1. α-yttrium trialuminide: r2SCAN meta-GGA (remark: without LO-TO splitting) top optical phonon 342 cm-1
2. ZnTiO3 [Pna21], +3% biaxial strain in the (001) plane: rigid-ion Morse (force field) (remark: doubtful; without LO-TO splitting) top optical phonon 788 cm-1
3. Ba2O5Te [C2/c, no. 15]: SevenNet-0 (machine-learned potential) shear modulus (Hill average) 30.54 GPa, Young's modulus (Hill average) 81.06 GPa, Poisson's ratio (Hill average) 0.327, longitudinal speed of sound in a polycrystal 4.446 km/s, transverse speed of sound in a polycrystal 2.254 km/s, elastic Debye temperature 294.6 K
4. In2TeS [Fmmm], +1.6% biaxial strain in the (001) plane: r2SCAN meta-GGA longest distance from Te to its first shell of neighbours 2.833 Å, strain normal to the (001) plane -1.193 %
5. HfO6Pb2Ti [Pmm2, no. 25], -3% biaxial strain in the (001) plane: GGA-PBE longest distance from O to its first shell of neighbours 2.075 Å, strain normal to the (001) plane 9.521 %
6. tungsten dioxide (WO2) [P63/mmc, no. 194]: rVV10 shear modulus (Hill average) 60.76 GPa, Young's modulus (Hill average) 154.3 GPa, elastic constant C11 503.3 GPa, elastic constant C12 168.4 GPa, elastic constant C13 14.56 GPa
7. gallium orthophosphate (GaPO4) [I-4, no. 82], on the lattice of AlPO4: HSE06@PBE calculated smallest direct gap 6.858 eV; vs measured: unstrained GaPO4 (P3121): band gap = 7.1 eV
8. BiCoF2O2 [C2/c, no. 15]: PBE+U largest spin moment on one atom 3.100 μB
9. ordered AlP0.5Sb0.5 [R3m, no. 160], at 0.5 GPa: GGA-PBE change in volume -0.796 %
10. AgCo2Cu [Cm, no. 8]: EAM (force field) volume 13.1 Å³/atom
11. Nb2SSe7W2 [P3m1, no. 156]: r2SCAN+D3(BJ) energy of formation -0.82 eV/atom
12. AlCu2Ti3 [Pmmn, no. 59], +2.4% uniaxial strain along [010], other dimensions held: r2SCAN meta-GGA mean distance to the nearest neighbour 2.620 Å, shortest distance from Ti to its first shell of neighbours 2.714 Å, longest distance from Ti to its first shell of neighbours 3.052 Å
13. ordered Ga0.25Al0.75N [P-4m2, no. 115]: TASK (remark: doubtful) hole mass (harmonic mean over directions) 0.685 m_e
14. zirconium orthosilicate (ZrSiO4) [I-4m2, no. 119]: HSE06 hybrid DFT calculated smallest direct gap 5.039 eV
15. AlB2N3 [Fmm2, no. 42], at 0.5 GPa: GGA-PBE (remark: doubtful) hole mass (harmonic mean over directions) 1.018 m_e
16. AlNNb [P31m, no. 157]: MACE-MPA-0 (machine-learned potential) (remark: without LO-TO splitting) top optical phonon 508 cm-1
17. Heusler Co2MnSi: GGA-PBEsol volume 10.7 Å³/atom; vs measured: volume = 11.09 Å³/atom (diffraction)
18. CdBeSSe [P3m1]: PBE0 calculated band gap 2.76 eV
19. AlAs2In4Sb3 [R3m, no. 160]: GGA-PBE (remark: doubtful: it includes the strain energy of another functional's geometry) energy of formation -0.13 eV/atom
20. titanium orthosilicate (TiSiO4) [P2, no. 3]: rigid-ion Morse (force field) shear modulus (Hill average) 23.51 GPa, Young's modulus (Hill average) 49.43 GPa, Poisson's ratio (Hill average) 0.051, longitudinal speed of sound in a polycrystal 4.465 km/s, transverse speed of sound in a polycrystal 3.071 km/s, elastic Debye temperature 398.9 K
21. Bi2MnSr [I-4m2, no. 119], +2.25% uniaxial strain along [110]: GGA-PBEsol mean transverse strain -0.602 %
22. AsAuSr [P63/mmc, no. 194]: GGA-PBE (remark: without LO-TO splitting) top optical phonon 151 cm-1
23. Co2Ni2Si5Ti3 [Pmm2, no. 25], +1% biaxial strain in the (001) plane: r2SCAN meta-GGA density of states within about 0.4 eV of the Fermi level 0.394 states/eV per atom
24. Sn3Sb4 [P63/m]: PET-MAD-S 1.6 (machine-learned potential) volume 39.4 Å³/atom
25. Mo2NbS8W [Cm, no. 8], -1.2% uniaxial strain along [010]: DFT-LDA calculated band gap 0.00 eV
26. Ir2TlPb2 [P-3m1], +1.2% uniaxial strain along [0001]: PET-OMat-S (machine-learned potential) volume 22.6 Å³/atom
27. O8Ti2VW [C2/m, no. 12]: GGA-PBE density of states within about 0.4 eV of the Fermi level 0.464 states/eV per atom, spin polarisation near the Fermi level 50.75 %, largest spin moment on one atom 1.764 μB
28. Ga13Nb5 [Cmmm, no. 65]: GGA-PBE density of states within about 0.4 eV of the Fermi level 0.281 states/eV per atom
29. SbAlN2 [Cm]: GGA-PBEsol volume 15.0 Å³/atom
30. layered perovskite distrontium ruthenate [I4/mmm, no. 139], +1% uniaxial strain along [100]: GGA-PBE volume 14.0 Å³/atom; vs measured: unstrained Sr2RuO4 (I4/mmm): volume = 13.64 Å³/atom (diffraction)
31. Li8O6V [R-3, no. 148], +2% biaxial strain in the (0001) plane, other dimensions held: GGA-PBE largest spin moment on one atom 0.976 μB, energy relative to the unstrained cell 4.514 meV/atom, mean in-plane stress, positive in tension 4.740 GPa
32. ordered TiSi0.75Ge0.25 [P2/m, no. 10], -0.75% uniaxial strain along [100]: GGA-PBE longest distance from Si to its first shell of neighbours 3.027 Å, mean transverse strain 0.193 %